DFT results

When orthorhombic PtGeS in Pca2<sub>1</sub> is calculated with r²SCAN, of the electrons alone, at long wavelengths, the optical anisotropy Δn is 0.078 and the n is 3.975.
We ran r²SCAN, of the electrons alone, at long wavelengths on tetragonal Ag<sub>2</sub>MgSnS<sub>4</sub> in P-42m and found that its optical anisotropy Δn is 0.134 and its n is 2.450.
We ran B3LYP, of the electrons alone, at long wavelengths on monoclinic BaTeO<sub>3</sub> (barium tellurite) in P2<sub>1</sub>/m and found that its optical anisotropy Δn is 0.133 and its n is 1.825.
When monoclinic Zn<sub>3</sub>SeS<sub>2</sub> in Cc is calculated with r²SCANh, of the electrons alone, at long wavelengths, the optical anisotropy Δn is 0.002 and the n is 2.340.
We ran HSE06, of the electrons alone, at long wavelengths on trigonal ordered Mg<sub>0.2</sub>Zn<sub>0.8</sub>Te in P3m1 and found that its optical anisotropy Δn is 0.004 and its n is 2.595.
We ran r²SCAN, of the electrons alone, at long wavelengths on monoclinic Ag<sub>2</sub>MgGeO<sub>4</sub> in Pc and found that its optical anisotropy Δn is 0.029 and its n is 2.016.
When rhombohedral ZnAlPS in R3m is calculated with HSEsol, of the electrons alone, at long wavelengths, the optical anisotropy Δn is 0.006 and the n is 2.501.
We ran PBE0, of the electrons alone, at long wavelengths on tetragonal ordered PbZr<sub>0.5</sub>Ti<sub>0.5</sub>O<sub>3</sub> in P4mm and found that its optical anisotropy Δn is 0.046 and its n is 2.304. As measured, PbZr0.5Ti0.5O3 (alloy, P4mm) has a refractive index of 2.54 (film, ellipsometry at 633 nm).
We ran r²SCANh, of the electrons alone, at long wavelengths on hexagonal Mg<sub>2</sub>Ti<sub>3</sub>O<sub>8</sub> in P6<sub>3</sub>mc and found that its optical anisotropy Δn is 0.417 and its n is 2.079.
When tetragonal In<sub>2</sub>S<sub>3</sub> (indium sulfide) in I4<sub>1</sub>md is calculated with r²SCAN, of the electrons alone, at long wavelengths, the optical anisotropy Δn is 0.033 and the n is 2.107. In the lab, In2S3 (γ, P-3m1) shows a refractive index of 3.06 (300 K, As-doped).
We ran r²SCAN, of the electrons alone, at long wavelengths on monoclinic La<sub>3</sub>InTe<sub>6</sub> in P2<sub>1</sub>/m and found that its optical anisotropy Δn is 0.356 and its n is 3.340.
We ran PBE0, of the electrons alone, at long wavelengths on orthorhombic BaLu<sub>2</sub>O<sub>4</sub> in Pnma and found that its optical anisotropy Δn is 0.027 and its n is 1.962.
When α-Ga<sub>4</sub>GeO<sub>8</sub> is calculated with r²SCANh, of the electrons alone, at long wavelengths, the optical anisotropy Δn is 0.072 and the n is 1.862.
We ran r²SCAN, of the electrons alone, at long wavelengths on Li2ZnGeO4 in Pc and found that its optical anisotropy Δn is 0.030 and its n is 1.759.
When tetragonal Ag<sub>2</sub>ZnSnS<sub>4</sub> (silver zinc tin sulfide) in I-42m is calculated with r²SCAN, of the electrons alone, at long wavelengths, the optical anisotropy Δn is 0.063 and the n is 2.632.
When Ti2ON2 in P1 is calculated with r²SCAN, of the electrons alone, at long wavelengths, the optical anisotropy Δn is 0.039 and the n is 3.158.
We ran HSEsol, of the electrons alone, at long wavelengths on orthorhombic Rb<sub>4</sub>SnO<sub>3</sub> in Pbca and found that its optical anisotropy Δn is 0.010 and its n is 1.827.
When tetragonal Sr<sub>3</sub>GeO<sub>5</sub> in I4/mcm is calculated with r²SCAN0, of the electrons alone, at long wavelengths, the optical anisotropy Δn is 0.012 and the n is 1.779.
When thortveitite-type Sc2Ge2O7 in C2/m is calculated with r²SCAN0, of the electrons alone, at long wavelengths, the optical anisotropy Δn is 0.037 and the n is 1.796. As measured, Sc2Ge2O7 (C2/m) has a refractive index of 1.847.
We ran r²SCAN, of the electrons alone, at long wavelengths on InS in I4/mmm and found that its optical anisotropy Δn is 0.277 and its n is 3.358.
When orthorhombic SrGa<sub>2</sub>B<sub>2</sub>O<sub>7</sub> in Cmcm is calculated with r²SCANh, of the electrons alone, at long wavelengths, the optical anisotropy Δn is 0.068 and the n is 1.707.
We ran r²SCAN, of the electrons alone, at long wavelengths on rhombohedral LaBi<sub>3</sub>Te<sub>6</sub> in R3m and found that its optical anisotropy Δn is 0.926 and its n is 4.242.
We ran r²SCAN, of the electrons alone, at long wavelengths on CaMgF4 in P21/c and found that its optical anisotropy Δn is 0.016 and its n is 1.439.
When triclinic NbV<sub>2</sub>O<sub>6</sub> in P1 is calculated with HSE06, on the structure from r²SCAN+U, of the electrons alone, at long wavelengths, the optical anisotropy Δn is 0.148 and the n is 2.312.
When rhombohedral CaHf(BO<sub>3</sub>)<sub>2</sub> in R-3 is calculated with r²SCANh, of the electrons alone, at long wavelengths, the optical anisotropy Δn is 0.117 and the n is 1.761.
We ran r²SCANh, of the electrons alone, at long wavelengths on tetragonal ordered MgTe<sub>0.25</sub>Se<sub>0.5</sub>S<sub>0.25</sub> in P-4m2 and found that its optical anisotropy Δn is 0.001 and its n is 2.069.
When rhombohedral Y<sub>3</sub>InO<sub>6</sub> in R-3 is calculated with r²SCAN, of the electrons alone, at long wavelengths, the optical anisotropy Δn is 0.020 and the n is 1.949.
We ran HSE06+D3, of the electrons alone, at long wavelengths on rhombohedral ordered Ga<sub>0.5</sub>Al<sub>0.5</sub>Sb in R3m and found that its optical anisotropy Δn is 0.016 and its n is 3.374.
When orthorhombic La<sub>2</sub>SnO<sub>5</sub> in Pnma is calculated with r²SCANh, of the electrons alone, at long wavelengths, the optical anisotropy Δn is 0.027 and the n is 1.985.
We ran r²SCAN0, of the electrons alone, at long wavelengths on orthorhombic Mg<sub>2</sub>SiO<sub>4</sub> (magnesium orthosilicate) in Cmc2<sub>1</sub> and found that its optical anisotropy Δn is 0.035 and its n is 1.714. In experiments on Mg2SiO4 (forsterite), the refractive index is 1.67 (at 589 nm, single value for birefringent crystal). In experiments on Mg2SiO4 (forsterite, Pnma), the size of the birefringence is 0.035 (at 589 nm).
When tetragonal DyNbO<sub>4</sub> (dysprosium niobate) in I4<sub>1</sub>/a is calculated with r²SCAN, of the electrons alone, at long wavelengths, the optical anisotropy Δn is 0.067 and the n is 2.110.
When monoclinic In<sub>2</sub>SiO<sub>5</sub> in C2/c is calculated with PBE0, of the electrons alone, at long wavelengths, the optical anisotropy Δn is 0.032 and the n is 1.829.